Task: estimate the r²SCAN result for B2 TiOs (Pm-3m).
Answer: enthalpy of formation -0.8 eV per atom

Task: estimate the r²SCAN+rVV10 result for Er5Au2Bi (I4/mcm).
Answer: enthalpy of formation -0.8 eV per atom

Task: estimate the r²SCAN result for Co<sub>2</sub>BeSi (Fm-3m).
Answer: enthalpy of formation -0.5 eV per atom

Task: estimate the r²SCAN+rVV10 result for wurtzite-derived Zn<sub>2</sub>PN<sub>3</sub>.
Answer: enthalpy of formation -0.6 eV per atom

Task: estimate the r²SCAN result for Ca<sub>2</sub>Ni<sub>12</sub>Si<sub>7</sub> (P-6).
Answer: enthalpy of formation -0.6 eV per atom

Q: What does r²SCAN give for Al<sub>32</sub>O (P-43m) (no spin)?
A: The enthalpy of formation is -0.1 eV per atom.

Q: What does r²SCAN give for Sc<sub>5</sub>S<sub>7</sub> (C2/m)?
A: The enthalpy of formation is -2.2 eV per atom.

Task: estimate the r²SCAN result for TiMoB (Cmcm).
Answer: enthalpy of formation -0.6 eV per atom

Q: What does r²SCAN give for Zr<sub>6</sub>ON<sub>5</sub> (P6<sub>3</sub>/mcm)?
A: The enthalpy of formation is -1.9 eV per atom.

Task: estimate the r²SCAN result for A15 Nb3Pt (Pm-3n).
Answer: enthalpy of formation -0.5 eV per atom

Q: What does r²SCAN give for NbPd<sub>2</sub>Zn (P4/mmm)?
A: The enthalpy of formation is -0.5 eV per atom.

Task: estimate the r²SCAN+rVV10 result for BaPbO3 (Pnma).
Answer: enthalpy of formation -1.9 eV per atom

Task: estimate the r²SCAN+rVV10 result for Cu2ZnSiSeS3 (Cm).
Answer: enthalpy of formation -0.6 eV per atom

As measured, TaN (phase not stated) has a formation enthalpy of -59 kcal/mol (298 K).
Task: estimate the r²SCAN result for TaN (Fmmm) (no spin).
Answer: enthalpy of formation -1.0 eV per atom

Task: estimate the r²SCAN result for Sr2Mg(PO4)2 (P21/c).
Answer: enthalpy of formation -3.1 eV per atom

Q: What does r²SCAN give for Sc<sub>7</sub>SbS<sub>5</sub> (Cmcm)?
A: The enthalpy of formation is -1.8 eV per atom.

Task: estimate the r²SCAN result for Sr<sub>5</sub>Ga<sub>6</sub>O<sub>14</sub> (P2<sub>1</sub>/c).
Answer: enthalpy of formation -2.6 eV per atom

Task: estimate the r²SCAN+U result for GdBiCr<sub>2</sub>O<sub>8</sub> (Imm2).
Answer: enthalpy of formation -2.2 eV per atom

Experimentally, NaCrO2 (R-3m) has a formation enthalpy of -876.5 kJ/mol, or -2.271 eV/atom (298 K, Kubaschewski's thermochemical tables).
Task: estimate the r²SCAN+rVV10 result for O3-NaCrO2 (R-3m).
Answer: enthalpy of formation -2.3 eV per atom

Q: What does r²SCAN give for Ag<sub>2</sub>CdSiS<sub>4</sub> (I-42m)?
A: The enthalpy of formation is -0.6 eV per atom.

Q: What does revTPSS give for FeGe<sub>2</sub> (I4/mcm)?
A: The enthalpy of formation is -0.2 eV per atom.

Q: What does r²SCANh give for Ag<sub>4</sub>In<sub>3</sub>Ga(SeO<sub>4</sub>)<sub>8</sub> (C2/m)?
A: The enthalpy of formation is -0.9 eV per atom.

Q: What does r²SCAN+rVV10 give for Tb<sub>4</sub>TeSe<sub>3</sub> (P6<sub>3</sub>/mmc)?
A: The enthalpy of formation is -2.0 eV per atom.

Q: What does r²SCAN+rVV10 give for NaSbI<sub>4</sub> (P2/c)?
A: The enthalpy of formation is -0.7 eV per atom.

Q: What does HSE06 give for Mg<sub>4</sub>TeSe<sub>3</sub> (P-43m)?
A: The enthalpy of formation is -1.3 eV per atom.

Q: What does r²SCAN+rVV10 give for LiCa<sub>4</sub>Ag<sub>3</sub> (Pmm2)?
A: The enthalpy of formation is -0.2 eV per atom.

Q: What does r²SCAN0 give for Ba24CrSi7O40 (I-4m2)?
A: The enthalpy of formation is -3.1 eV per atom.

Task: estimate the r²SCAN+rVV10 result for monoclinic lead cobalt tungstate (C2/m, monoclinic).
Answer: enthalpy of formation -1.8 eV per atom

Task: estimate the r²SCAN result for SrZn<sub>3</sub>Ga (I4mm).
Answer: enthalpy of formation -0.3 eV per atom

Q: What does r²SCAN+rVV10 give for CaLa<sub>2</sub>Sb<sub>2</sub> (I4/mmm)?
A: The enthalpy of formation is -1.2 eV per atom.

Task: estimate the r²SCAN+rVV10 result for Pb<sub>3</sub>Te<sub>2</sub>Br<sub>2</sub> (C2/m).
Answer: enthalpy of formation -0.7 eV per atom

Task: estimate the r²SCAN result for Pd<sub>2</sub>Sn<sub>3</sub> (P6<sub>3</sub>/mmc).
Answer: enthalpy of formation -0.4 eV per atom